Calculated properties

We ran r2SCAN on NaLiBa2H6 (space group Fm-3m) and found that its ΔH_f is -0.55 eV per atom.
In experiments on TaSe2 (R3m), the band gap is 0 eV (a metal, no gap). When 3R-TaSe₂ is calculated with HSE06, the calculated E_gap is 0.45 eV.
When beta-Li2SO4 (space group P21/c) is calculated with r2SCAN + SOC, the valence-band spin splitting Δ_v is 0.00 meV, the valence-band linear Rashba/Dresselhaus spin-splitting coefficient is 0.00 eV Å, the conduction-band spin splitting Δ_c is 0.00 meV and the conduction-band spin-splitting coefficient α is 0.00 eV Å.
When LaBePuN₃ (space group P1̄, triclinic) is calculated with HSE06, the calculated E_gap is 1.34 eV.
When SrMg₂Pt₃ (space group P6/mmm, hexagonal) is calculated with r2SCAN, the ρλ along the worst axis is 17.7 ×10⁻¹⁶ Ω m².
We ran r2SCAN on Ca₂Au₃P (space group Pmm2, orthorhombic) and found that its C_abs/V of a small sphere in water (400–700 nm) is 17 μm²/μm³ and its C_abs/V of a small sphere in water (700–1350 nm) is 12 μm²/μm³.
We ran r2SCAN+rVV10 on C2H4LiO5P (space group P21/c) and found that its Pugh ratio (K/G) is 2.28, its v_l is 4.94 km/s, its transverse wave speed c_T is 2.60 km/s, its average sound velocity is 2.90 km/s, its Debye characteristic temperature is 410 K and its κ_ph,min is 1.3 W/(m K).
When RbSrCrF₆ (space group Imma, orthorhombic) is calculated with HSE06, the maximum absolute site-projected moment within Cr spheres is 2.41 μB.
We ran r2SCAN on ScHfZrIn (space group P4/nmm, tetragonal) and found that its V/N is 22.4 A^3/atom.
When Ba₆In₂N (space group Fm3̄m, cubic) is calculated with r2SCAN, the wavelength at the reflectance minimum is 440 nm and the reflectivity at the dip is 21 %.
We ran r2SCAN on Ti6Ga2C (space group P-62m) and found that its V/N is 14.8 A^3/atom.
We ran r2SCAN+rVV10 on AgSbSCl₂ (space group Cmcm, orthorhombic) and found that its Ag 4d electron count per atom (filled states) is 9.8, its centre of gravity of the occupied Ag 4d states with respect to the top of the valence band is -2.92 eV, its Sb 5s electron count per atom (filled states) is 1.9, its centre of gravity of the occupied Sb 5s states with respect to the top of the valence band is -8.43 eV, its Sb 5p electron count per atom (filled states) is 2.2 and its S 3p electron count per atom (filled states) is 4.6.
When Y₃ReC₃ (space group Cmcm, orthorhombic) is calculated with r2SCAN, the Bader partial charge averaged over Y sites is 1.75 e, the Bader partial charge averaged over Re sites is 0.25 e and the Bader partial charge averaged over C sites is -1.84 e.
We ran r2SCAN+rVV10 on Sc2ZrTe4 (space group C2/m) and found that its shortest Sc–Te distance is 2.89 Å and its shortest Zr–Te distance is 2.90 Å.
When RbSbOSe (space group Cc) is calculated with r2SCAN+rVV10, the formation energy relative to the convex hull is 39 meV/atom, the E_coh is 3.52 eV per atom, the crystallographic density D_x is 4.42 g/cm^3 and the E_form (SOC) is -1.219 eV per atom.
When Mn5Sb (space group Cmmm) is calculated with r2SCAN, the magnetization is 0.38 T and the spin polarisation P(E_F) is -24 %.
When Ti2I3Br3 (space group Pm) is calculated with r2SCAN+U+rVV10, the effective mass of holes in the b direction is 1.4 m_e.
When Tl2RhBr6 (space group Fm-3m) is calculated with r2SCAN+rVV10, the lightness in the CIE L*a*b* color space is 56, the CIELAB a* is -3, the b* is -6 and the C* (CIELAB color) is 6.
We ran r2SCAN on Rh (space group Cmcm, orthorhombic) and found that its Rh 4d electron count per atom (filled states) is 8.1 and its occupied Rh 4d band center relative to the Fermi level is -3.20 eV.
When Y₈C₃OSe₄ (space group R3̄m, rhombohedral) is calculated with r2SCAN, the average atomic basin volume of yttrium from Bader analysis is 14.8 Å³, the average atomic basin volume of carbon from Bader analysis is 21.2 Å³, the average atomic basin volume of oxygen from Bader analysis is 16.5 Å³ and the average atomic basin volume of selenium from Bader analysis is 29.3 Å³.
When SrCuF₅ (space group C2/c, monoclinic) is calculated with r2SCAN, the average atomic basin volume of strontium from Bader analysis is 16.8 Å³, the average atomic basin volume of copper from Bader analysis is 7.1 Å³ and the average atomic basin volume of fluorine from Bader analysis is 16.2 Å³.
When PrYbSe₃ (space group Cmcm, orthorhombic) is calculated with r2SCAN+rVV10, the C_abs/V of a small sphere in water (400–700 nm) is 4.2 μm²/μm³ and the C_abs/V of a small sphere in water (700–1350 nm) is 4.4 μm²/μm³.
We ran r2SCAN+U+rVV10 shifted to the HSE06 gap on MnGa₂Br₆Cl₂ (space group C2/m, monoclinic) and found that its refractive index in the long-wavelength limit is 1.85, its ε_inf is 3.42, its RI at 589 nm is 1.89, its optical anisotropy Δn in the long-wavelength limit is 0.067, its birefringence Δn at 589 nm is 0.074 and its Abbe's number is 30.
When Zr₂Rh₄Pd₂B (space group I4/mmm, tetragonal) is calculated with r2SCAN, the mean interband ε″ (800–2500 nm) is 19.